Computed values

Task: estimate the DFT-r2SCAN result for triclinic BaO₄SrTi [P1̄].
Answer: net magnetic moment 0.00 μB per atom

Task: estimate the r2SCANh result for trigonal potassium tellurite [P3̄].
Answer: calculated band gap 4.67 eV

Q: What does DFT-r2SCAN give for monoclinic CoLiN₂Y [P2₁/c]?
A: The density is 5.35 g/cm³, the energy above competing phases is 80 meV/atom and the cohesive energy is 4.87 eV/atom.

Q: What does r2SCAN+rVV10 give for rhombohedral As₃Be₂Li₂Lu [R3̄m]?
A: The calculated least direct gap is 1.17 eV.

Task: estimate the DFT-PBE result for trigonal K₃LuO₈V₂ [P3̄m1].
Answer: volume 16.7 Å³ per atom
Measurements on K3LuO8V2 (P-3m1) find a volume of 16.07 Å³/atom (293 K, diffraction).

Q: What does LDA against the same structure give for orthorhombic AsCsO₄Pb [Pnma] (compare: structure)?
A: The energy in LDA above the lower structure in its try's report is 29 meV per atom.

Q: What does r2SCAN+U give for layered LiO₂V?
A: The calculated least direct gap is 1.40 eV.

Q: What does DFT-r2SCAN give for Ni7Rh4H4 [I4/mmm]?
A: The volume is 9.2 Å³ per atom.

Q: What does GW (G0W0@r2SCAN) give for trigonal Cl₆Cs₂Th [P3̄m1] (start: r²SCAN)?
A: The calculated band gap is 7.91 eV.

Q: What does r2SCAN+U give for monoclinic manganese(III) phosphate [C2/c]?
A: The calculated band gap is 1.28 eV.

Task: estimate the DFT-r2SCAN result for monoclinic As₃Na₃PdTc₂ [P2₁/m].
Answer: volume 19.4 Å³ per atom

Q: What does DFT-r2SCAN give for cubic Au₂InLu [Fm3̄m]?
A: The bulk modulus is 109 GPa.
Experiment gives it a bulk modulus of 112.5 GPa (powder).

Q: What does DFT-r2SCAN give for rhombohedral CsGeCl3 [R3m]?
A: The density is 3.17 g/cm³, the energy above competing phases is -24 meV/atom and the cohesive energy is 3.21 eV/atom.
In experiments on CsGeCl3 (hexagonal), the density is 3.15 g/cm³ (298 K).

Task: estimate the DFT-r2SCAN result for hexagonal Be₅Ca₄Cu₃ [P6̄m2].
Answer: net magnetic moment 0.00 μB per atom

Task: estimate the r2SCAN+rVV10 result for orthorhombic rubidium metatitanate [Cmcm].
Answer: density 4.31 g/cm³, energy above competing phases -52 meV/atom and cohesive energy 5.20 eV/atom

Q: What does DFT-r2SCAN give for monoclinic PPt₂Zn [P2₁] (non-spin-polarized)?
A: The volume is 15.4 Å³ per atom.

Task: estimate the DFT-PBE result for monoclinic Na₄O₅Te [C2/c].
Answer: formation energy -1.48 eV per atom

Q: What does DFT-PBEsol give for cubic BiV₁₅ [Fm3̄]?
A: The density is 7.37 g/cm³ and the states at Fermi level is 1.08 per eV per atom.

Q: What does r2SCAN+rVV10 give for trigonal Br₆InNa₃ [P3̄1c]?
A: The calculated band gap is 3.43 eV.

Q: What does DFT-HSE06 give for rock-salt CsF [Fm-3m]?
A: The calculated least direct gap is 7.53 eV.

Task: estimate the r2SCAN+rVV10 result for monoclinic Au₂BiInO₄ [C2/c].
Answer: formation energy -0.97 eV per atom

Task: estimate the r2SCAN+rVV10 result for monoclinic C₁₃N₂Rb₄ [P2/m].
Answer: volume 15.7 Å³ per atom

Task: estimate the r2SCAN+rVV10 result for SrMg2As2 [P-3m1].
Answer: calculated band gap 1.69 eV

Q: What does DFT-r2SCAN give for olivine-type CaMnO₄Si?
A: The density is 3.48 g/cm³, the energy above competing phases is -6 meV/atom and the cohesive energy is 5.94 eV/atom.
As measured, it has a density of 3.48 g/cm³ (glaucochroite).